B2 PtAl (ε_biax = +0.75% in the (001) plane) was studied in PBE (remark: without LO-TO splitting), where its highest Γ-point phonon frequency equals 209 cm-1. Within PBEsol, InP (remark: without LO-TO splitting) is found to have a highest Γ-point phonon frequency of 296 cm-1. In experiments on it, the highest zone-centre phonon is 308.2 cm⁻¹ (zincblende, 4.2 K, quoted from earlier work). C15 YIr2 (Fd-3m, No. 227) ((001)-plane biaxial strain: -1.5%, cell clamped out of plane) was studied in MACE-MPA-0 (machine-learned potential) (remark: without LO-TO splitting), where its highest Γ-point phonon frequency equals 238 cm-1. B8 AlP (ε_biax = +0.5% in the (0001) plane) was studied in LDA (remark: without LO-TO splitting), where its highest Γ-point phonon frequency equals 440 cm-1. AgPb2Sn2 (Ccc2, No. 37) was studied in PET-OMAD-S (machine-learned potential) (remark: without LO-TO splitting), where its highest Γ-point phonon frequency equals 133 cm-1. rock-salt ZrN (Fm-3m, No. 225) was studied in rev-vdW-DF2 (remark: without LO-TO splitting), where its highest Γ-point phonon frequency equals 493 cm-1. MnCoPtPd (Pmmm, No. 47) was studied in MACE-MPA-0 (machine-learned potential) (remark: without LO-TO splitting), where its highest Γ-point phonon frequency equals 210 cm-1. HfS2 (P2_1/c, No. 14) was studied in PBE (remark: without LO-TO splitting), where its highest Γ-point phonon frequency equals 392 cm-1. Experiment gives HfS2 (1T, P-3m1) a highest zone-centre phonon of 340.2 cm⁻¹ (300 K, Raman scattering). Within PBE, 2H-CuScO2 (remark: without LO-TO splitting) is found to have a highest Γ-point phonon frequency of 711 cm-1. Within rigid-ion Morse (force field), GeSi3O8 (Immm) (remark: without LO-TO splitting) is found to have a highest Γ-point phonon frequency of 1035 cm-1. hcp Rh (P63/mmc) (+1.6% uniaxial strain along [11-20]) was studied in PBE (remark: without LO-TO splitting), where its highest Γ-point phonon frequency equals 238 cm-1. HfZrGe2O8 (Pmmm, No. 47) was studied in MACE-MPA-0 (machine-learned potential) (remark: without LO-TO splitting), where its highest Γ-point phonon frequency equals 843 cm-1.